We ran DFT-PBEsol on Cu5Al4 [I4/mmm] and found that its volume per atom is 13.0 Å³ per atom. We ran PET-MAD-S 1.6 (machine-learned potential) on Cu2GeTe3 [Imm2] (-0.5% uniaxial strain along [001]) and found that its volume per atom is 26.8 Å³ per atom. When La<sub>3</sub>Ga<sub>5</sub>SnO<sub>14</sub> [#150] (-1% equibiaxial strain in (0001)) is calculated with PET-OMAD-S (machine-learned potential), the volume per atom is 13.4 Å³ per atom. Measurements on unstrained La3Ga5SnO14 (P321) find a volume of 13.19 Å³/atom (diffraction). When Mg2Zn2S3Se [R3m] is calculated with DFT-PBEsol, the volume per atom is 21.6 Å³ per atom.